Simulation summary

A15 niobium-germanium / PW91 / volume: 17 Å3/atom; vs experiment: volume 17.25 Å³/atom (diffraction)